First-principles data

With PBE+D3(BJ), we obtain for InGaO3 in Cm (-3% uniaxial strain along [010]) a calculated band gap of 1.3 eV. Experimentally, unstrained InGaO3 (β-Ga2O3 type, C2/m) has a band gap of 3.3 eV (approximate). Calculations on WMoSe₄ in P6̄m2, No. 187 with HSE06@PBE yield a calculated band gap of 1.3 eV. Experimentally, Mo0.5W0.5Se2 (monolayer, P63/mmc) has an optical gap of 1.65 eV (monolayer, 12 K, photoluminescence).